InTe (indium monotelluride), ultrathin sheet
functional: DFT-LDA
ionization potential: 5.65 eV

TaNb in No. 65
functional: MACE-MPA-0 (machine-learned potential)
ΔH$_{f}$: -0.01 eV per atom

antiperovskite AlSc$_{3}$C in No. 221
functional: DFT (PBE)
ΔH$_{f}$: -0.63 eV per atom

MnPS3 in C2/m
functional: SCAN
remark: not the ground state
highest spin moment of any atom: 4.411 μB
measured: ordered moment 4.43 μB (for Mn, by neutron diffraction)

ReMoS$_{2}$Te$_{2}$ in No. 156, under biaxial strain of +1.5% in the (0001) plane, other dimensions fixed
functional: PBE+D3(BJ)
mean NN distance: 2.538 Å
shortest Mo nearest-neighbour distance: 2.444 Å
longest Mo bond length in the first coordination shell: 2.697 Å

SnSi3 in P3m1, at 2 GPa
functional: PET-OMat-S (machine-learned potential)
remark: without LO-TO splitting
highest optical phonon frequency at Γ: 458 1/cm

face-centered cubic gold
functional: PET-OMAD-S (machine-learned potential)
incompressibility: 161 GPa
measured: bulk modulus 173.2 GPa (300 K)

In2PSb in R3m
functional: DFT (r2SCAN)
density of states within about 0.2 eV of the Fermi energy: 0.032 states/eV per atom